Simulation summary

AgAlMo8Nb4Ti2 (C2/m, monoclinic), +1.6% [100] uniaxial strain, lateral dimensions fixed by HSE06 => computed bandgap 0.00 eV
CoW5 (Cmmm, orthorhombic), under uniaxial strain of -2.25% in the [100] direction by HSE06 => computed bandgap 0.00 eV
LuSc3O6 (R-3) by r²SCAN0 => computed bandgap 7.06 eV
AuC3ClF5N (P21/m, monoclinic) by DSH => computed bandgap 6.75 eV
Cr3IrN (Pm-3m) by PBEsol => computed bandgap 0.00 eV
Li3NbO4 (I-42m), on the lattice of Li3VO4 by DD-r²SCANH => computed bandgap 8.59 eV
Hg5ZnSe5Te (P3), +1% biaxial strain in the (0001) plane by r²SCAN50 => computed bandgap 2.41 eV
strontium nitride fluoride (Sr2NF) (Fd-3m, cubic) by PBEsol => computed bandgap 1.42 eV
SrCaLa2Ag2Te6 (Pm) by PBEsol => computed bandgap 0.62 eV
AuCo6Cu (P2/m, monoclinic) by PBEsol+SOC => computed bandgap 0.00 eV
Y2CrAlO6 (P4/mmm) by AM05 (remark: not the ground state; doubtful: the gap is so narrow that the bands may be crossed or inverted) => computed bandgap 0.12 eV
S5Se2Sn4Te (P3m1, trigonal), under uniaxial strain of -2.25% in the [11-20] direction by LDA => computed bandgap 0.00 eV
orthorhombic barium disilicide, (010) biaxial strain, ε∥ = +1.5%, ε⊥ = 0 by HSE06 => computed bandgap 1.45 eV; vs experiment: unstrained BaSi2 (Pnma): band gap = 1.24 eV (diffuse reflectance)
GeTe3 (P21/m) by r²SCAN+rVV10 => computed bandgap 0.00 eV
CoSn (C2/m, monoclinic) by HSE06 => computed bandgap 0.00 eV; vs experiment: CoSn (P6/mmm): band gap = 0 eV (metallic, no gap)
W2Zr3 (I4/mmm, tetragonal) by r²SCAN+SOC => computed bandgap 0.00 eV
SrCu2SiS4 (I-4) by HSE06 => computed bandgap 2.68 eV; vs experiment: SrCu2SiS4 (trigonal): band gap = 3.4 eV
Fr2LiNaSe2 (P-4m2, tetragonal), under uniaxial strain of +1.5% in the [100] direction by HSE06 => computed bandgap 2.66 eV
RbRhS2 (R-3m, rhombohedral) by r²SCAN+SOC => computed bandgap 1.29 eV
AuPd3 (Cmmm, orthorhombic), 1.5 GPa by HSE06 => computed bandgap 0.00 eV
IrNiSnZr (R3m, rhombohedral), under uniaxial strain of -1.2% in the [11-20] direction by HSE06 => computed bandgap 0.00 eV
TaNb11 (Immm), -1% biaxial strain in the (010) plane by PBEsol => computed bandgap 0.00 eV
NbRuCoIr (F-43m) by GW (G0W0@PBE) => computed bandgap 0.00 eV
Hg2Mg3S4Se (R3m), +4.5% shear strain between [11-20] and [0001] by HSE12 => computed bandgap 1.80 eV
As4BaCaMg4 (Cmme, orthorhombic) by r²SCAN+D3(BJ) => computed bandgap 0.81 eV
PtSe4Ti (P2/m, monoclinic), constrained to the TiPtS4 lattice by rev-vdW-DF2 => computed bandgap 0.00 eV
Co2CrGa2Ir2Zn (P4mm, tetragonal) by optB88-vdW => computed bandgap 0.00 eV
Ag2SeTe2 (C2/m, monoclinic), ε_biax = -4.5% in the (001) plane by HSE03 => computed bandgap 0.00 eV
BaSi7P10 (P1), +1.6% biaxial strain in the (001) plane by HSE06 => computed bandgap 1.47 eV
chalcopyrite silver aluminum selenide by GLLB-SC => computed bandgap 2.58 eV; vs experiment: band gap = 2.55 eV (chalcopyrite)
Cu2STe (Cmc21, orthorhombic) by vdW-DF-cx => computed bandgap 0.00 eV
C4Cl3CoO4Pb (R3, rhombohedral), constrained to the C4Cl3CoO4Sn lattice by optB88-vdW+U => computed bandgap 2.21 eV